InS, two-dimensional crystal, on the lattice of InSe / HSE06@PBE / theoretical direct gap E_g,dir 2.088 eV
MgSnO3 in R32, rhombohedral, -2.4% uniaxial strain along [11-20] / HSE06@PBE / theoretical direct gap E_g,dir 4.048 eV
BiNbO4 in Cmmm / HSE06 / theoretical direct gap E_g,dir 2.246 eV; vs experiment: BiNbO4 (P-1): optical gap 3.36 eV (at an unstated temperature, by diffuse reflectance, on a polycrystal)
HfSn3O8 in Cmmm / SCAN / theoretical direct gap E_g,dir 1.599 eV
InBiPF, two-dimensional crystal / HSE06 / theoretical direct gap E_g,dir 1.256 eV
NaMgAs in P4/nmm, -1.5% uniaxial strain along [100] / GW (G0W0 from PBE) / theoretical direct gap E_g,dir 1.842 eV
Pb2HfTiO6 in P21/c / PBE / theoretical direct gap E_g,dir 1.358 eV
HfSiO4 in F-43m, -1% biaxial strain in the (001) plane / GW (G0W0 from LDA) / theoretical direct gap E_g,dir 7.306 eV
CaAl2TiO6 in R32, rhombohedral / HSE06 / theoretical direct gap E_g,dir 3.502 eV
Ge2N2O in Cmc21, orthorhombic, +2.4% uniaxial strain along [001], other dimensions held / HSE06@PBE / theoretical direct gap E_g,dir 3.894 eV
Sc2Ge2Te5 in P-3m1, trigonal, -1% uniaxial strain along [1-100] / LDA / theoretical direct gap E_g,dir 0.733 eV
Mo2SSe2Te in P3m1, trigonal, at 2 GPa / PBE0 / theoretical direct gap E_g,dir 2.034 eV
In2GaAlSe6 in Cm, monoclinic / PBEsol / theoretical direct gap E_g,dir 0.823 eV
Si5Ge3 in P-43m, cubic, -2.25% uniaxial strain along [110] / r2SCANh / theoretical direct gap E_g,dir 0.886 eV
GeTiO4 in F-43m, cubic / HSE06 / theoretical direct gap E_g,dir 6.153 eV
hexagonal WO3 in P6/mmm, hexagonal / HSE06@PBE / theoretical direct gap E_g,dir 2.966 eV; vs experiment: WO3 (P21/c): smallest direct gap 3.5 eV (direct optical gap, photoelectrochemical)
Hf3ZrO8 in P-42m, tetragonal, +2.4% biaxial strain in the (001) plane / HSE06@PBE / theoretical direct gap E_g,dir 6.012 eV
AlBN2 in P3m1, trigonal, -3.6% biaxial strain in the (0001) plane, other dimensions held / LAK / theoretical direct gap E_g,dir 6.383 eV
SnGaSbSe4, sheet / HSE06 / theoretical direct gap E_g,dir 0.976 eV
CsAgH4SO5 in Cm, monoclinic / r2SCAN / theoretical direct gap E_g,dir 3.766 eV
PbCd3Se4 in Cm, monoclinic, +2.4% biaxial strain in the (100) plane / PBE+D3(BJ) / theoretical direct gap E_g,dir 1.459 eV
Mg2WGeO6 in R3, rhombohedral / PBEsol / theoretical direct gap E_g,dir 2.022 eV
cubic SrF2 in Fm-3m, at 8 GPa / GW (G0W0 from PBE) / theoretical direct gap E_g,dir 10.58 eV
Mg3HgO4 in Cmmm, orthorhombic, -2.25% biaxial strain in the (100) plane / GW (G0W0 from PBEsol) / theoretical direct gap E_g,dir 2.382 eV
RbLaAu4O8 in I-4, tetragonal, -3.6% biaxial strain in the (001) plane / HSE06@PBE / theoretical direct gap E_g,dir 3.084 eV
W3MoS4Se4 in Pmm2 / PBE+D3(BJ) / theoretical direct gap E_g,dir 1.063 eV
W2MoSi6 in C222, -1.2% biaxial strain in the (100) plane / HSE06 / theoretical direct gap E_g,dir 1.015 eV
Sn2Si3Ge5 in I-4m2, tetragonal, -2.4% biaxial strain in the (001) plane / HSE06 (remark: doubtful: the step to a band edge, which was taken from another method's bands, may not hold here) / theoretical direct gap E_g,dir 0.828 eV
MgGe2ZnO4 in P3m1, trigonal / HSE06@PBE / theoretical direct gap E_g,dir 2.372 eV
NaNbO3 in R3m, rhombohedral, +4.5% shear strain between [1-100] and [11-20] / HSE06@PBE / theoretical direct gap E_g,dir 4.745 eV; vs experiment: unstrained NaNbO3 (Pbcm): smallest direct gap 4.45 eV (295 K, spectroscopic ellipsometry)
Al7P3As2Sb2 in R3m, -3% biaxial strain in the (0001) plane / r2SCAN (remark: doubtful: the gap is so narrow that the bands may be crossed or inverted) / theoretical direct gap E_g,dir 1.206 eV
HfTi3O8 in P2/m, monoclinic, -1.5% biaxial strain in the (001) plane, other dimensions held / PBE / theoretical direct gap E_g,dir 2.000 eV